First-principles data

1. Fe5Ga3Ge2 (space group Cmcm): DFT (r2SCAN) bulk modulus 123 GPa
2. La2O2(O2) (space group C2/m): hybrid DFT (HSE06) calculated E_gap 5.18 eV
3. Hf2Sb2H (space group C2/m): DFT (r2SCAN) magnetic moment 0.00 μ_B/atom
4. vacancy-ordered double perovskite Rb2SnBr6: r2SCAN+rVV10 bulk modulus 17 GPa [expt.: bulk modulus 13.3 GPa (Brillouin scattering / ultrasonics)]
5. Nb5Te (010) (space group Cmmm): RPBE H adsorption energy (RPBE) -0.76 eV, N adsorption energy (RPBE) -2.34 eV, RPBE adsorption energy difference E_ads(H) − E_ads(N) 1.585 eV
6. NeTa54 (space group P-4m2), no spin: DFT (r2SCAN) enthalpy of formation 0.12 eV/atom
7. LiAg3Au3 (space group P63/m): DFT (r2SCAN) G-modulus 27 GPa, modulus of elasticity 75 GPa
8. Co4RuGa (20-1) (space group C2/m): DFT (r2SCAN) surface energy per unit area 2.11 J/m^2
9. monazite-type YPO4: DFT (r2SCAN) volumetric mass density 4.49 g/cm³, formation energy with respect to competing phases 37 meV/atom, cohesive energy 6.39 eV/atom [expt.: YPO4 (xenotime, I41/amd): density 4.25 g/cm³]
10. BiSb7Te12 (space group C2/m), Na interstitial: the study of a defect (r2SCAN+rVV10, against HSE06's band edges) defect formation energy at mid-gap under the most favorable growth conditions 0.72 eV, formation energy of the interstitial with the Fermi level at midgap, referenced to the pure element -0.99 eV
11. HgBeS2 (space group I-42d): hybrid DFT (HSE06) calculated minimum direct band gap 2.49 eV
12. SrB2O4 (space group Pbcn): DFT (r2SCAN) volumetric mass density 3.34 g/cm³, formation energy with respect to competing phases 7 meV/atom, cohesive energy 6.56 eV/atom